| formula | space group | theory | bulk modulus [GPa] | experiment |
|---|---|---|---|---|
| AlMg2NaS4 | I-4, #82 | r²SCAN+rVV10 | 57 | - |
| ScLa3O6 | R-3, #148 | DFT-r2SCAN | 130 | - |
| tongbaite (Cr3C2) | - | DFT-r2SCAN | 233 | bulk modulus = 292 GPa (powder, synchrotron XRD in a diamond anvil cell to 44.5 GPa) |
| Fe2NiLi2O5 | P-1, #2 | r²SCAN+U | 149 | - |